Calculations on LaBi<sub>3</sub>O<sub>2</sub>Se<sub>4</sub> in R3m, No. 160 with HSE06+D3 yield a calculated bandgap energy of 1.28 eV.
With HSE, we obtain for K2CuP in P3121 a calculated bandgap energy of 1.29 eV.
In the lab, Ni3V2O8 (Kagome staircase, commensurate antiferromagnetic state, Cmce) shows a band gap of 2.35 eV (single crystal, 1.6 K, optical absorption). With r²SCAN, we obtain for Ni3V2O8 in P21/c a calculated bandgap energy of 1.96 eV.
With r2SCAN+rVV10, we obtain for Rb2AuSb in Cmcm a calculated bandgap energy of 1.36 eV.
With r²SCAN, we obtain for tetragonal BaC<sub>2</sub> in I4/mmm, No. 139 a calculated bandgap energy of 1.93 eV.
With HSEsol, we obtain for PbHgIn2Se4 in I222 a calculated bandgap energy of 0.00 eV.
Calculations on LiNiFeO4 in Imma with r²SCAN yield a calculated bandgap energy of 0.82 eV.
Calculations on Al<sub>3</sub>O<sub>3</sub>N in Ima2, No. 46 with HSE yield a calculated bandgap energy of 4.73 eV.
Calculations on SrTc<sub>2</sub>As<sub>2</sub> in I4/mmm, No. 139 with r2SCAN+rVV10 yield a calculated bandgap energy of 0.00 eV.
With DD-r2SCANH with spin-orbit coupling, we obtain for Ba4Sb2IBr in R-3m a calculated bandgap energy of 1.74 eV.
Calculations on Li<sub>8</sub>Sb<sub>2</sub>S<sub>7</sub> in P2, No. 3 with HSE yield a calculated bandgap energy of 2.86 eV.
In the lab, LiBO2 (P21/c) shows an optical gap of 7.56 eV (vacuum-UV transmission cutoff). Calculations on LiBO<sub>2</sub> in Cmc2<sub>1</sub>, No. 36 with r²SCAN yield a calculated bandgap energy of 5.46 eV.
Calculations on Sr2LaI7 in P21/m with HSE yield a calculated bandgap energy of 3.68 eV.
With r²SCAN, we obtain for GdPt5B2 in Cmc21 a calculated bandgap energy of 0.00 eV.
With r2SCAN+U, we obtain for LiCoVF7 in P-1 a calculated bandgap energy of 1.35 eV.
Calculations on hexagonal LiCdBO<sub>3</sub> with an optimally tuned hybrid with spin-orbit coupling yield a calculated bandgap energy of 5.37 eV.
With HSE, we obtain for Na5NbO5 in C2/c a calculated bandgap energy of 4.18 eV.
With HSE, we obtain for Sr<sub>2</sub>Lu<sub>4</sub>Hg<sub>3</sub>O<sub>11</sub> in R-3m, No. 166 a calculated bandgap energy of 3.30 eV.
With optB86b-vdW, we obtain for Cs<sub>2</sub>CaSbI in P4/nmm, No. 129 a calculated bandgap energy of 1.75 eV.
With r²SCAN, we obtain for LuThFe<sub>4</sub> in F-43m, No. 216 a calculated bandgap energy of 0.00 eV.
With HSE, we obtain for Ra<sub>3</sub>BaO<sub>4</sub> in P-6m2, No. 187 a calculated bandgap energy of 3.60 eV.
With HSE, we obtain for Cu2ZnGeTe4 in Pmn21 a calculated bandgap energy of 0.57 eV.
With r²SCAN, we obtain for Li<sub>7</sub>Pt<sub>2</sub>As<sub>3</sub> in P-3m1, No. 164 a calculated bandgap energy of 0.00 eV.
With DD-RSH-CAM, we obtain for Li<sub>3</sub>AlS<sub>3</sub> in C2, No. 5 a calculated bandgap energy of 5.80 eV.
Calculations on CsNaHgTe2 in I-4m2 with HSE yield a calculated bandgap energy of 1.13 eV.
With HSE, we obtain for Ag<sub>4</sub>I<sub>3</sub>Br in I4/mmm, No. 139 a calculated bandgap energy of 1.62 eV.
Measurements on BaSnS2 (P21/c) find a band gap of 2.4 eV (monoclinic). Calculations on BaSnS<sub>2</sub> in P2<sub>1</sub>/c, No. 14 with r2SCAN+rVV10 yield a calculated bandgap energy of 2.02 eV.
With HSE06+D3, we obtain for AgTiO<sub>2</sub>F in I2<sub>1</sub>2<sub>1</sub>2<sub>1</sub>, No. 24 a calculated bandgap energy of 3.09 eV.
With r²SCAN, we obtain for Li<sub>5</sub>Hg<sub>2</sub>As<sub>3</sub>Se<sub>12</sub> in I-4, No. 82 a calculated bandgap energy of 1.58 eV.
With r2SCAN+rVV10, we obtain for SrAs<sub>3</sub> in C2/m, No. 12 a calculated bandgap energy of 0.42 eV.
Calculations on BeBr2 in Pmc21 with HSE06+D3 yield a calculated bandgap energy of 5.85 eV.
With r2SCAN+U, we obtain for LiNiRuO4 in Imma a calculated bandgap energy of 0.00 eV.